Simulation summary

Calculations on Al6AsN5 (space group R3, rhombohedral) with r2SCAN yield a Debye characteristic temperature from elastic data of 766.1 K. With LDA, we obtain for At2Zn (space group I-42d, tetragonal) (remark: doubtful: it relaxed to a cell whose proportions differ from the given one's by over 8%) a Debye characteristic temperature from elastic data of 107.9 K. Calculations on F6MoNi (space group R-3, rhombohedral) with r2SCAN yield a Debye characteristic temperature from elastic data of 363.5 K. Calculations on F6MnTl2 (space group P-3m1, trigonal) with r2SCAN yield a Debye characteristic temperature from elastic data of 166.4 K. With HSEsol, we obtain for Al2Ga3Ti3 (space group Pmmm, orthorhombic) a Debye characteristic temperature from elastic data of 532.5 K. With PBEsol, we obtain for CrCo2 (space group Cmcm) a Debye characteristic temperature from elastic data of 629.5 K. Calculations on NaSbTe2 (space group R3m, rhombohedral) with PBEsol yield a Debye characteristic temperature from elastic data of 171.8 K. With PET-MAD-S 1.6 (machine-learned potential), we obtain for niobium carbide (space group F-43m, cubic) a Debye characteristic temperature from elastic data of 456.2 K. Experiment gives NbC (Fm-3m) a Debye temperature of 790 K (calorimetric, T³ term of the low-temperature heat capacity). Calculations on AgPd2Sr2 (space group C2/c, monoclinic) with PBEsol yield a Debye characteristic temperature from elastic data of 209.8 K. Calculations on Br6MgTi (space group R-3, rhombohedral) with PBEsol yield a Debye characteristic temperature from elastic data of 225.0 K. Calculations on PbCuO2 (space group Cmmm) (on the lattice of CaCuO2) with PBEsol yield a Debye characteristic temperature from elastic data of 301.5 K. Calculations on AgPd2Sn (space group P4/mmm, tetragonal) (constrained to the Pd2CuSn lattice) with HSEsol yield a Debye characteristic temperature from elastic data of 317.5 K. Calculations on ordered Ga0.4Al0.6P0.2As0.8 (space group Imm2, orthorhombic) with GFN1-xTB (tight binding) yield a Debye characteristic temperature from elastic data of 322.9 K. With BLYP, we obtain for Au2Ba (space group Cmmm, orthorhombic) a Debye characteristic temperature from elastic data of 140.9 K. With PBEsol, we obtain for MoNbW4 (space group C2/m, monoclinic) a Debye characteristic temperature from elastic data of 393.3 K. Calculations on Mo5Nb6Ni (space group Immm, orthorhombic) with r2SCAN yield a Debye characteristic temperature from elastic data of 398.1 K. With HSE06, we obtain for AgCl3Na2 (space group P-3m1, trigonal) a Debye characteristic temperature from elastic data of 220.4 K. With r2SCAN, we obtain for As4ReRh3 (space group Pm, monoclinic) a Debye characteristic temperature from elastic data of 339.5 K. Calculations on ordered NaBr0.5I0.5 (space group P4/mmm, tetragonal) with SevenNet-l3i5 (machine-learned potential) yield a Debye characteristic temperature from elastic data of 167.2 K. Calculations on InTe2 (space group P-3m1, trigonal) with PBEsol yield a Debye characteristic temperature from elastic data of 168.8 K. With PBEsol, we obtain for NbSiV2 (space group Ama2, orthorhombic) a Debye characteristic temperature from elastic data of 440.5 K. Calculations on Mo5Ta6W (space group Immm, orthorhombic) with PBEsol yield a Debye characteristic temperature from elastic data of 318.5 K. With HSE06, we obtain for Cd3HgSe4 (space group R3m) a Debye characteristic temperature from elastic data of 179.5 K. Calculations on BaSiSe3 (space group C2/m) with PBEsol yield a Debye characteristic temperature from elastic data of 168.2 K.